First-principles data

PET-OMat-S (machine-learned potential) gives Ga2Al4N5P in P3m1, No. 156 an atomic volume of 12.3 Å3/atom. PET-MAD-S 1.6 (machine-learned potential) predicts that C11b Cr2Al in I4/mmm, No. 139 (uniaxial strain ∥ [100]: -1%) has an atomic volume of 12.3 Å3/atom. mBEEF predicts that Cs4BeAs2 in R-3m, No. 166 has an atomic volume of 44.7 Å3/atom. MACE-MPA-0 (machine-learned potential) gives ordered GeS0.2Se0.4Te0.4 in R-3m, No. 166 (under 2 GPa) an atomic volume of 23.1 Å3/atom. r2SCAN gives monoclinic nickel tungstate (uniaxial strain ∥ [010]: +4.5%) an atomic volume of 10.8 Å3/atom. Experimentally, unstrained NiWO4 (P2/c) has a volume of 10.65 Å³/atom (diffraction). PET-MAD-S 1.6 (machine-learned potential) gives germanium diselenide in P3_121, No. 152 an atomic volume of 27.3 Å3/atom. HSE06 gives In4Al2PAs5 in P3m1, No. 156 an atomic volume of 26.0 Å3/atom. BEEF-vdW gives Os3Pd4 in C2/m, No. 12 an atomic volume of 15.0 Å3/atom. r2SCAN predicts that NbCoPtAl in F-43m, No. 216 has an atomic volume of 14.8 Å3/atom. HSE06+D3 predicts that SbNS2F6 in C2/m, No. 12 (under 2 GPa) has an atomic volume of 15.7 Å3/atom. HISS predicts that Zr3Pd4In2 in P-3m1, No. 164 (under 6 GPa) has an atomic volume of 17.5 Å3/atom. vdW-DF3-opt1 gives Cs2TeCl4Br2 in I4/mmm, No. 139 an atomic volume of 31.9 Å3/atom.